{"compound": "Cu₂Al₃", "system": "film, in (010) orientation,, parent-cubic {331} orientation, with a thickness of about 9 Å", "method": "optB88-vdW", "E_vac − E_F [eV]": 4.1}
{"compound": "Pb₅SeTe₄", "space_group": "I4/mmm", "system": "neutral Va_Te center (site 1 of 2), periodic cell with 30 atoms", "method": "DFT (PBEsol)", "remark": "doubtful", "cell spin magnetic moment [Bohr magnetons]": 0.174, "largest local spin magnetic moment μ_spin [Bohr magnetons]": 0.047}
{"compound": "normal spinel Mg₂SnO₄", "method": "r²SCAN+D3(BJ)-ATM", "G_VRH [GPa]": 73.01, "Young's modulus E in the Hill approximation [GPa]": 190.3, "C11 [GPa]": 216.8, "C12 [GPa]": 133.5, "C44 [GPa]": 106.3, "ν_H": 0.303}
{"compound": "Li₃PS₄", "space_group": "I4̄2m", "system": "(100) surface plane, 11.1-Å-thick slab", "method": "PW91", "electron affinity [eV]": 3.5}
{"compound": "HfWC", "space_group": "P3m1", "system": "(112̄0) surface plane, 7.7-Å-thick slab", "method": "DFT (PBEsol)", "electronic density of states near the Fermi level (within about 0.2 eV) [states/eV per atom]": 0.696}
{"compound": "WMo₂S₃Se₃", "space_group": "Cm", "system": "atomically thin sheet, 1 ML", "method": "DFT (PBE)", "hole effective mass m_h* harmonically averaged over directions [mₑ]": 0.542}
{"compound": "BiTeI", "space_group": "P63mc", "system": "sheet, 2 layers", "method": "PBE0@PBE", "theoretical electronic band gap [eV]": 2.3, "measured": "BiTeI (trigonal layered ambient-pressure phase, P3m1): band gap = 0.38 eV"}
{"compound": "In₃GaO₆", "space_group": "R3", "system": "neutral Va_In center (site 2 of 3), 40 atoms per supercell, pure elements as reference", "method": "DFT (PBE)", "E_f [eV]": 8.0}
{"compound": "CuPt-ordered In₂PAs", "space_group": "R3m", "system": "(112̄0) surface plane, 6.3-Å-thick slab", "method": "PET-OMat-S (machine-learned potential)", "specific surface energy [J m-2]": 0.5}
{"compound": "rhombohedral Sb", "space_group": "R-3m", "system": "(0001) surface, 14.7 Å film", "method": "DFT (r2SCAN)", "electronic density of states near the Fermi level (within about 0.2 eV) [states/eV per atom]": 0.099}
{"compound": "Janus PtSSe", "space_group": "P3m1", "system": "sheet, 2 layers", "method": "PBE+D3(BJ)", "mean NN distance [angstrom]": 2.445, "vertical distance between the top and bottom atoms [angstrom]": 7.412, "average layer spacing d_avg [angstrom]": 4.865}
{"compound": "TiPtSe3Te", "system": "sheet", "method": "DFT (LDA)", "remark": "doubtful", "electronic density of states near the Fermi level (within about 0.4 eV) [states/eV per atom]": 0.245}
{"compound": "SrPtIn₂", "space_group": "Cmcm", "system": "(001) surface plane, 16.0-Å-thick slab", "method": "DFT (PBEsol)", "remark": "doubtful: it includes the strain energy of another functional's geometry", "specific surface energy [J m-2]": 1.1}
{"compound": "NbNO", "space_group": "I4₁md", "system": "(100) surface plane, 3.9-Å-thick slab", "method": "HSE06@PBE", "theoretical electronic band gap [eV]": 3.3, "measured": "NbNO (P21/c): band gap = 2.3 eV (film, 40 nm, (100) face, absorption edge from transmittance and reflectance)"}
{"compound": "Pt₂GeSi", "space_group": "Pmn2₁", "system": "(100) surface plane, 3.7-Å-thick slab", "method": "DFT (PBE)", "specific surface energy [J m-2]": 0.8}
{"compound": "Sc₂GaN₃", "space_group": "I4/mmm", "system": "(001) surface plane, 19.7-Å-thick slab", "method": "DFT (LDA)", "electron affinity [eV]": 3.7}